First-principles data

Task: estimate the LDA result for ordered Mg₀.₇₅Zn₀.₂₅O (P-6m2).
Answer: calculated min. direct gap 2.828 eV

Q: What does GGA-PBEsol give for AlAsO₄ (I4₁/amd)?
A: The ⟨ε∞⟩ is 3.852, the mean long-wavelength refractive index is 1.963 and the signed birefringence (nε − nω) is 0.219.
In experiments on AlAsO4 (trigonal, P3121), the refractive index is 1.596 (at 589.6 nm).

Q: What does r²SCAN give for Cd2Zn5S4Se3 (R3m) (remark: without LO-TO splitting)?
A: The top zone-centre optical mode is 331 1/cm.

Q: What does r2SCAN+D3(BJ) give for AlAsSiS (P3m1)?
A: The average volume per atom is 22.4 Å^3/atom.

Q: What does PET-OMAD-S (machine-learned potential) give for ordered NaBa₀.₅Sr₀.₅As (P-4m2)?
A: The ΔEf is -0.82 eV/atom.

Q: What does DD-r2SCANH give for Cu2AlGaSTe3 (P1)?
A: The calculated bandgap is 1.60 eV.

Task: estimate the PET-MAD-S 1.6 (machine-learned potential) result for AgCs₂Se₄Ta (Fddd) (-1% uniaxial strain along [010]).
Answer: average volume per atom 35.6 Å^3/atom

Task: estimate the GGA-PBEsol result for Cl₆RbRe (R-3) (-0.5% biaxial strain in the (10-10) plane).
Answer: magnetization M 0.25 μB/atom

Q: What does HSE06 give for BeHg2ZnTe4 (R3m)?
A: The ΔEf is -0.35 eV/atom.

Task: estimate the DD-RSH-CAM result for ordered Hg₀.₂₅Zn₀.₇₅Te (R3m).
Answer: calculated min. direct gap 1.449 eV

Q: What does HSE06 give for Ba₂CuLi (P4/mmm)?
A: The calculated bandgap is 0.00 eV.

Q: What does HSEsol give for MoN₃Sc (Ama2) (on the lattice of YMoN3)?
A: The calculated min. direct gap is 1.474 eV.

Q: What does BLYP give for PdSnSe2 (R-3m)?
A: The average volume per atom is 23.9 Å^3/atom.

Q: What does WC give for AgGaPt₂ (P4/mmm)?
A: The average volume per atom is 15.2 Å^3/atom.

Q: What does r²SCAN give for alpha-O₂Pb (+1% uniaxial strain along [100], other dimensions held) (remark: without LO-TO splitting)?
A: The top zone-centre optical mode is 613 1/cm.
Experiment gives unstrained O2Pb (P42/mnm) a highest zone-centre phonon of 653 cm⁻¹ (Raman).

Task: estimate the LDA result for FI₂KSn (P2₁/m) (+1.5% biaxial strain in the (001) plane).
Answer: energy difference ΔE with respect to the unstrained lattice 1.239 meV atom⁻¹ and average in-plane stress (tensile positive) 0.415 GPa

Task: estimate the GGA-PBEsol result for ZrTi2CuO (I4/mcm).
Answer: average volume per atom 13.9 Å^3/atom

Task: estimate the GGA-PBEsol result for BaAg2SiS4 (I222).
Answer: ΔEf -0.94 eV/atom

Q: What does GFN1-xTB (tight binding) give for Ga₂InP₃ (I-4m2) (+2.4% biaxial strain in the (001) plane)?
A: The average volume per atom is 23.9 Å^3/atom.

Task: estimate the r²SCAN result for C₃Ir₂NPt₂Sr₄ (Fmmm).
Answer: average volume per atom 19.5 Å^3/atom

Task: estimate the r²SCAN result for AgC₄InN₄ (P-43m).
Answer: average volume per atom 26.2 Å^3/atom

Task: estimate the GGA-PBEsol result for S₂Zr (Fd-3m).
Answer: minimum optical phonon frequency ω_min at the Γ point (imaginary modes negative) 60.04 1/cm

Q: What does HSE06 give for CdPb₃S₂Se₂ (R3m) (-3% uniaxial strain along [11-20])?
A: The length of lattice vector a is 4.274 Å, the c is 41.70 Å, the density is 7.462 g cm⁻³, the average distance from each atom to its closest neighbor is 2.836 Å, the smallest first-neighbour distance of lead is 2.790 Å and the longest Pb–neighbour distance in the first coordination sphere is 3.284 Å.

Task: estimate the HSE06 result for HgZn2CdSSe3 (Cm) (-0.75% biaxial strain in the (001) plane).
Answer: calculated min. direct gap 1.304 eV, energy difference ΔE with respect to the unstrained lattice 0.688 meV atom⁻¹ and average in-plane stress (tensile positive) -0.589 GPa

Q: What does HSE12 give for Pd₃Zn (Pm-3m)?
A: The DOS within ~0.2 eV of EF is 0.664 states/eV per atom and the average Fermi velocity is 5.018 10⁵ m/s.

Q: What does r²SCAN give for FeB-type HfSi?
A: The θD from the mean sound velocity is 409.9 K.

Task: estimate the GGA-PBEsol result for Zn2Cd3S2Te3 (Imm2) (remark: without LO-TO splitting).
Answer: top zone-centre optical mode 292 1/cm

Q: What does HSE06 give for C₃TaTi₂ (Immm)?
A: The average volume per atom is 10.3 Å^3/atom.

Q: What does r²SCAN give for ordered WS₀.₅Se₁.₅ (P-3m1) (remark: doubtful: it includes the strain energy of another functional's geometry)?
A: The ΔEf is -0.40 eV/atom.

Q: What does GGA-PBEsol give for Rb2AuBr (P4/mmm)?
A: The single-crystal elastic constant C13 is 9.24 GPa, the single-crystal elastic constant C33 is 32.64 GPa, the single-crystal elastic constant C44 is 9.50 GPa, the Poisson's ratio νH in the Hill approximation is 0.248, the longitudinal wave speed cL in a polycrystal is 2.313 km/s and the polycrystalline transverse sound velocity is 1.339 km/s.

Task: estimate the HSEsol result for Co₄Pt (Immm) (on the lattice of Co4Ni) (remark: doubtful: the cell isn't fully relaxed).
Answer: DOS within ~0.2 eV of EF 0.433 states/eV per atom, electron spin polarization in an energy window around EF -47.02 % and largest atomic spin magnetic moment 2.147 μB

Q: What does GGA-PBEsol give for NbPt₃Ta (Cmcm)?
A: The ΔEf is -0.64 eV/atom.